crystal	space group	system	experiment	functional	remark	result
hafnium germanate (HfGeO4)	I4_1/amd	-	HfGeO4 (I41/a): volume 10.34 Å³/atom (diffraction)	DFT-PBEsol	-	volume 11.5 Å3/atom
HfSiC2	Pmc2_1	-	-	RPA@r2SCAN	-	heat of formation -0.21 eV/atom
Mn2FeIr2CoAl2	P-4m2	-	-	PET-OMat-S (machine-learned potential)	-	volume 12.7 Å3/atom
Ru2Ge	Pnma	-	-	r2SCAN+D3(BJ)	-	electronic DOS in a window of about ±0.4 eV centered on the Fermi energy 0.810 states/eV per atom
FeNiAu2	P4mm	-	-	DFT-PBEsol	-	calculated bandgap 0.00 eV
Er2Ir3Ga	R-3m	-	-	r2SCAN+SOC	-	electronic DOS in a window of about ±0.4 eV centered on the Fermi energy 1.116 states/eV per atom; maximum site-projected spin moment 2.810 μB; largest orbital moment magnitude on any atom 0.956 μB
HfMn2AsP	Pmmn	2 + 2 superlattice	-	revTPSS	doubtful: it includes the strain energy of another functional's geometry	heat of formation -0.59 eV/atom
RbScSeS	Pc	2 + 2 superlattice	-	DFT-PBEsol	doubtful	hole effective mass m_h* harmonically averaged over directions 0.491 m_0
Sc3BiS2	Immm	-	-	DFT-PBEsol	-	heat of formation -1.46 eV/atom
TiVB2	P2_1/m	4 + 4 superlattice	-	PET-MAD-S 1.6 (machine-learned potential)	-	volume 9.8 Å3/atom
ordered ZnS0.5Se0.25Te0.25	P-4m2	-	-	hybrid DFT (HSE06)	-	calculated bandgap 2.00 eV
Cs2BiSbS4	R3m	1 + 1 superlattice	-	RPA@r2SCAN	-	heat of formation -0.88 eV/atom
ordered Cr2Al0.5Ga0.5	P4/mmm	1 + 1 superlattice	-	DFT-PBEsol	doubtful: the cells may be in different spin or electronic states, so their differences needn't come from the stated change	Young's modulus E in the Hill approximation 282.0 GPa
tetragonal Mo2B	I4/mcm	-	density 9.31 g/cm³ (CuAl2 type, X-ray density), a = 5.547, c = 4.739 Å (C16)	DFT (r2SCAN)	-	ρ_calc 9.242 g/cc; avg. NN distance r_NN 2.375 Å; a-axis lattice constant 5.540 Å; c 4.747 Å; mean separation ⟨d⟩ between molybdenum and its 15 closest neighbors 2.752 Å
Y2InGaC2O2	P3m1	1 + 1 superlattice	-	SCAN	-	calculated bandgap 1.70 eV
ordered V2Al0.5In0.5C	P-3m1	2 + 2 superlattice	-	BEEF-vdW	-	electronic DOS in a window of about ±0.4 eV centered on the Fermi energy 0.652 states/eV per atom